{"formula": "Zr2ZnN", "sg": "R-3m", "xc": "r2SCAN", "formation energy [eV per atom]": -1.08}
{"formula": "C15 TiFe2", "sg": "Fd-3m, cubic", "xc": "r2SCAN", "mean Bader basin volume (Ti) [Å³]": 10.9, "mean Bader basin volume (Fe) [Å³]": 14.4}
{"formula": "BaMg6Zn3", "sg": "P21/m", "xc": "r2SCAN", "nearest neighbours (Mg–Zn) [Å]": 2.73, "nearest neighbours (Zn–Zn) [Å]": 2.73, "nearest neighbours (Ba–Zn) [Å]": 3.24}
{"formula": "NiSeO2", "sg": "C2", "xc": "r²SCAN+U+rVV10", "formation energy [eV per atom]": -0.59}
{"formula": "rhombohedral CoPt2Al4", "sg": "R-3m, rhombohedral", "xc": "r2SCAN", "shear modulus [GPa]": 86.9, "Young's modulus [GPa]": 220, "Poisson ratio": 0.27, "density [g/cm³]": 9.02, "hydrostatic bulk modulus [GPa]": 158, "universal anisotropy index": 0.04}
{"formula": "monoclinic C13H17FO2", "sg": "C2, monoclinic", "xc": "HSE06", "calculated band gap [eV]": 5.26}
{"formula": "CsTl3Br8", "sg": "P-3m1", "xc": "r²SCAN+rVV10 shifted to the HSE06 gap", "refractive index at 589 nm (across c)": 2.01, "refractive index at 589 nm (along c)": 2.11}
{"formula": "tetragonal Sr3Sc2O5Br2", "sg": "I4/mmm, tetragonal", "xc": "r²SCAN+rVV10", "energy above hull [meV/atom]": 1, "cohesive energy [eV/atom]": 5.93, "density [g/cm³]": 4.71}
{"formula": "monoclinic AsP3O9", "sg": "Cc, monoclinic", "xc": "r2SCAN", "bulk over shear modulus": 1.34, "longitudinal sound speed [km/s]": 4.68, "transverse sound speed [km/s]": 2.86, "mean sound speed [km/s]": 3.16, "Debye temperature [K]": 402, "minimum lattice thermal conductivity [W/(m K)]": 1.1}
{"formula": "Ba2ZnGa3", "sg": "Fmmm", "xc": "r2SCAN", "reflectance (450 nm) [%]": 42, "reflectance (550 nm) [%]": 31, "reflectance (633 nm) [%]": 53, "reflectance (650 nm) [%]": 55}
{"formula": "monoclinic Li4PuO4", "sg": "C2/m, monoclinic", "xc": "r²SCAN+U", "magnetic moment [μB per atom]": 0.00}
{"formula": "SrYGa2", "sg": "P4/mmm", "xc": "r2SCAN", "colour CIELAB (L*)": 83, "colour CIELAB (a*)": -3, "colour CIELAB (b*)": 1, "colour CIELAB (C*)": 3}
{"formula": "monoclinic NaPu(PO4)2", "sg": "C2/m, monoclinic", "xc": "r2SCAN", "hole mass (along b) [m_e]": 1.9, "hole mass (at 22° from the normal to the ab plane) [m_e]": 2.9, "hole mass (at 19° from [10−1]) [m_e]": 42}
{"formula": "orthorhombic SrFeO3", "sg": "C222_1, orthorhombic", "xc": "HSE06", "sizes of the largest moments within atomic spheres (Fe) [μB]": 3.31, "sizes of the largest moments within atomic spheres (O) [μB]": 0.14, "lab value": "SrFeO3 (Pm-3m): ordered moment = 2.96 μB (for Fe, at 2 K, by neutron diffraction, on a single crystal), ordered moment = 0.3 μB (for O, approximate value, neutron diffraction)"}
{"formula": "tetragonal Y2ScP3", "sg": "I4/mmm, tetragonal", "xc": "r2SCAN", "permittivity at 633 nm (ε1)": 8.4, "permittivity at 633 nm (ε2)": 12}
{"formula": "GdWN3", "sg": "P21/m", "xc": "r2SCAN", "bulk modulus [GPa]": 134}